* NiFeSi2O6 (space group R-3, rhombohedral): LDA (remark: doubtful) electronic density of states near the Fermi level (within about 0.2 eV) 0.856 states/eV per atom, electron spin polarization in an energy window around E_F -45.28 %, maximum spin magnetic moment on a single atom 3.427 Bohr magnetons
* H2Mg2SiO5 (space group Imm2, orthorhombic): revTPSS average electron effective mass 0.46 m0
* CuSnO2 (space group P4mm, tetragonal): PBE+D3(BJ) E_form -0.8 eV/atom
* ordered Hf0.25Zr0.5Ti0.25O2 (space group P2/m, monoclinic), +2% biaxial strain in the (001) plane, other dimensions held: PBE0 calculated E_g (direct) 4.639 eV
* ordered InGa0.5Al0.5O3 (space group P-6m2, hexagonal), +1.2% biaxial strain in the (0001) plane: MACE-MPA-0 (machine-learned potential) strain energy 2.928 meV per atom, mean in-plane normal stress in the tension-positive convention 3.289 GPa
* Na3ClI2 (space group P-3m1, trigonal), -1.5% biaxial strain in the (0001) plane: GW (G0W0 from LDA) calculated E_g (direct) 5.139 eV
* Hf2PbSrO6 (space group I-42m, tetragonal): MACE-MPA-0 (machine-learned potential) lowest optical-branch frequency at the BZ center (negative for an imaginary mode) -78.87 1/cm
* InBN2 (space group P-4m2, tetragonal): HSE06 calculated E_g (direct) 1.995 eV
* NiCoAl (space group P3m1, trigonal): PBE crystal density 6.787 g/cm3, mean nearest-neighbour distance 2.437 Å, length of lattice vector a 3.988 Å, unit-cell edge length c 2.569 Å, mean Al-site bond distance (CN = 8) 2.475 Å
* Na2GeO3 (space group Cmc21, orthorhombic): PBEsol crystal density 3.306 g/cm3, mean nearest-neighbour distance 1.933 Å, length of lattice vector a 10.88 Å, lattice parameter b 6.262 Å, unit-cell edge length c 4.912 Å, mean Na-site bond distance (CN = 4) 2.342 Å [measured: density 3.31 g/cm³ (orthorhombic), a = 10.845, b = 6.224, c = 4.918 Å (diffraction, on the paper's own axes)]
* ideal beta-cristobalite GeO2 (space group Fd-3m, cubic), at 1.5 GPa: revPBE average electron effective mass 0.31 m0
* Hf2WTi2C5 (space group R3m), +0.75% uniaxial strain along [1-100]: PBEsol average strain perpendicular to the loading direction -0.160 %